Computed values

| Formula | Symmetry | System | Functional | Result | experimental value |
|---|---|---|---|---|---|
| Ge1 In1 Mg1 | F-43m, No. 216 | - | PET-OMAD-S (machine-learned potential) | lowest optical phonon frequency at Γ (imaginary shown as negative) 118.0 1/cm | - |
| PtGe | F-43m | at 4 GPa | MACE-MPA-0 (machine-learned potential) | V/N 21.0 Å³/atom | PtGe (Pnma) at ambient pressure: volume = 16.14 Å³/atom (diffraction) |